First-principles data

crystal & symmetry & case & lab value & functional & remark & result \\
\hline
film of orthorhombic BiNbO4(010) on hexagonal Na3P(0001) & - & - & - & r2SCAN+rVV10 with HSE06 band edges & this method missed its lab check & conduction band lineup (BiNbO4 measured from Na3P) 0.80 eV \\
Ti3ULi4S8 & R-3m & - & - & r2SCAN meta-GGA & - & ⟨q_Bader⟩(Li) 0.91 e; ⟨q_Bader⟩(U) 2.02 e; ⟨q_Bader⟩(Ti) 1.65 e; ⟨q_Bader⟩(S) -1.32 e \\
TaFe3 & R3m & - & - & r2SCAN+SOC & - & magnetocrystalline anisotropy energy per unit volume -0.73 MJ/m³; magnetocrystalline anisotropy (MCA) -0.080 meV per magnetic atom \\
In3Pt2PdSc3 & P-62m & - & - & r2SCAN meta-GGA & - & electric field gradient (EFG) V_zz at platinum nuclei 38.5 ×10²¹ V/m²; Pt quadrupolar asymmetry parameter η_Q 0.00 \\
HfAs2O7 & P21/c & Nb on Hf's site, in the growth that favours it most & - & r2SCAN with HSE06 band edges & further charges may be stable & defect formation energy ΔH_D,q (q = +1, E_F = E_V) -2.85 eV; defect formation energy ΔH_D,q (q = 0, E_F = E_V) 1.47 eV; defect formation energy ΔH_D,q (q = -1, E_F = E_V) 5.60 eV; defect formation energy ΔH_D,q (q = -2, E_F = E_V) 10.71 eV; defect formation energy ΔH_D,q (q = -3, E_F = E_V) 14.54 eV \\
Ba3Sb2O & Pbam & O-site C (C(O)) & - & r2SCAN+rVV10 with HSE06 band edges & further charges may be stable & number of unpaired electrons in the 0 charge state 2 \\
Al3LuC3 & P63/mmc & holes & - & HSE06+SOC & - & Seebeck coefficient S at T = 300 K and doping concentration 1e+21 cm⁻³ 34 uV/K \\
InAuPd2Sc4 & R-3m & gold-197 Mössbauer spectra & - & r2SCAN meta-GGA & - & ΔE_Q(Au) 0.67 mm/s; electric field gradient (EFG) V_zz at gold nuclei 6.36 ×10²¹ V/m²; Au quadrupolar asymmetry parameter η_Q 0.00 \\
monoclinic bismuth manganite & C2/c & - & band gap = 0.9 eV (monoclinic distorted perovskite, powder, soft X-ray emission and absorption) & HSE06 hybrid DFT & - & computed VBM–CBM gap 2.14 eV \\
CaYCuTe3 & P21/m & - & - & r2SCAN+SOC & The undoped crystal's own electrons and holes change the coefficient by 10 μV/K or more up to 10¹⁸ per cm³ at 600 K and up to 10¹⁹ at 900 K, and the second set's often at heavier doping and lower temperature too. Those values, of which some even have their sign reversed, hang on the gap, and on giving electrons and holes the same relaxation time. r2SCAN usually makes a gap too narrow. HSE06 gives these bands a gap of 0.92 eV & intrinsic thermopower along the most conductive direction at 300 K 20 uV/K; intrinsic thermopower along the most conductive direction at 600 K 2 uV/K \\
Co7Ni9 & Pm-3m & - & - & r2SCAN meta-GGA & - & average atomic basin volume of cobalt from Bader analysis 10.7 Å³; average atomic basin volume of nickel from Bader analysis 11.1 Å³ \\
CoCuCa2N2 & Pmmm & - & - & r2SCAN shifted to the HSE06 gap & - & α at 589 nm (direct transitions only) 25 per μm \\
K2BrCl8 & P-1 & - & - & r2SCAN+rVV10 shifted to the HSE06 gap & - & α at 589 nm (direct transitions only) 2.4 per μm \\
Cu2CdSnTe4 & I-42m & neutral Sn vacancy, Sn-rich & - & r2SCAN+rVV10 & ends as Cu on Sn's site, 4.4 Å from a vacancy of Cu & net magnetic moment change Δμ 0.0 μ_B \\
AlPt2La2 & C2/c & - & - & r2SCAN meta-GGA & - & electric field gradient (EFG) V_zz at platinum nuclei 39.2 ×10²¹ V/m²; Pt quadrupolar asymmetry parameter η_Q 0.13 \\
AuPd6Pu & P4/mmm & gold-197 Mössbauer spectra & - & r2SCAN meta-GGA & - & ΔE_Q(Au) 0.12 mm/s; electric field gradient (EFG) V_zz at gold nuclei 1.13 ×10²¹ V/m²; Au quadrupolar asymmetry parameter η_Q 0.00 \\
PdCo2Na3O6 & C2 & - & - & r2SCAN+U & - & energy separation to the next valence band of the same spin 0.01 eV \\
lithium iodide (LiI) & Fm-3m & - & zone-centre TO phonon = 144 cm⁻¹ (NaCl structure) & optB88-vdW & - & long-wavelength transverse optical (TO) phonon frequency 136 1/cm \\
TiMnBi2O6 & R3 & - & - & r2SCAN+U & - & u_rms,∥c(Bi, 298 K) 0.083 Å; Bi RMS displacement ⊥ c at 298 K 0.098 Å; u_rms,∥c(Mn, 298 K) 0.088 Å; Mn RMS displacement ⊥ c at 298 K 0.091 Å; u_rms,∥c(Ti, 298 K) 0.078 Å; Ti RMS displacement ⊥ c at 298 K 0.081 Å \\
PtSr6As2N & P21/c & - & - & r2SCAN+rVV10 & - & E_f -1.02 eV per atom \\
Pd4Ni3Cr & C2/m & - & - & r2SCAN meta-GGA & - & volume per atom 13.3 Å^3/atom \\
Pt2Ni6V & C2/m & - & - & r2SCAN meta-GGA & - & electric field gradient (EFG) V_zz at platinum nuclei -8.50 ×10²¹ V/m²; Pt quadrupolar asymmetry parameter η_Q 0.66 \\
In3Ir2Ti2Zr & Amm2 & iridium-193 Mössbauer spectra & - & r2SCAN meta-GGA & - & ΔE_Q(Ir) 2.49 mm/s; electric field gradient (EFG) V_zz at iridium nuclei 15.9 ×10²¹ V/m²; Ir quadrupolar asymmetry parameter η_Q 0.28 \\
chalcopyrite CuAlSe2 & I-42d & - & - & r2SCAN meta-GGA & signs depend on the cell's orientation & r41 (ionic) -0.59 pm/V; r63 (ionic) -0.46 pm/V \\